Computed values

Crystal  Space group  System  observed  Theory  Remark  Result
Zn₄HgMg₃Se₈  P3m1, No. 156  -  -  M05-2X  -  calculated band gap 4.05 eV
Pt₂LaAs  I4̄2d, No. 122  -  -  OFR2  -  formation energy -0.82 eV per atom
C₆H₁₂Cl₂HgN₄Se₃  P1̄, No. 2  -  -  HSE06+D3  -  density 2.815 g/cm³; mean distance to the nearest neighbour 1.319 Å; lattice constant a 8.184 Å; lattice constant b 8.419 Å; lattice constant c 12.37 Å; mean distance from the Se site to its first shell of neighbours 1.828 Å
Mg₃SrSiN₄  Cm, No. 8  -  Mg3SrSiN4 (I41/a): volume 12.40 Å³/atom (293 K, diffraction)  PET-OMat-S (machine-learned potential)  -  volume 12.9 Å³ per atom
Nb₂HfP  Cmcm, No. 63  biaxially strained by +4.5% in the (001) plane  -  r2SCAN  -  volume 18.4 Å³ per atom
niobium disulfide  P6₃/mmc, No. 194  initial space group P63/mmc  -  LDA  -  volume 17.7 Å³ per atom
AgNb₃  Pm3̄n, No. 223  -  -  optB88-vdW  without LO-TO splitting  highest zone-center phonon frequency 214 cm⁻¹
Al₅CuIrMo  P3m1, No. 156  -  -  HSE06  doubtful: it includes the strain energy of another functional's geometry  formation energy -0.40 eV per atom
GaAlS₃  Pmm2, No. 25  -  -  HSE03  -  calculated band gap 2.68 eV
Mn₅Fe  P4/mmm, No. 123  in the FeNi₅ lattice  -  r2SCAN  doubtful: the cells may be in different spin or electronic states, so their differences needn't come from the stated change  net magnetic moment 1.68 μB per atom
MoHf₄N₄  I4/m, No. 87  -  -  PET-MAD-S 1.6 (machine-learned potential)  -  formation energy -1.59 eV per atom
Fe3C  R-3c  spins up-up-down  -  PBEsol+SOC  -  density of states within about 0.2 eV of the Fermi level 1.186 states/eV per atom; largest spin moment on one atom 1.669 μB; largest orbital moment on one atom, in size 0.047 μB; energy relative to the parallel start 89.94 meV per Fe atom
PtMn₅  P6̄2m, No. 189  -  -  SevenNet-l3i5 (machine-learned potential)  -  volume 11.9 Å³ per atom
SnNbS₂Se₂  C2/m, No. 12  -  -  HSE06+D3(BJ)  -  bulk modulus 45 GPa
Cu₂PbSiTe₄  I222, No. 23  -  -  PET-OMat-S (machine-learned potential)  without LO-TO splitting  highest zone-center phonon frequency 336 cm⁻¹
In₄KRb₃As₄H₄  R3m, No. 160  -  -  r2SCAN  -  volume 26.2 Å³ per atom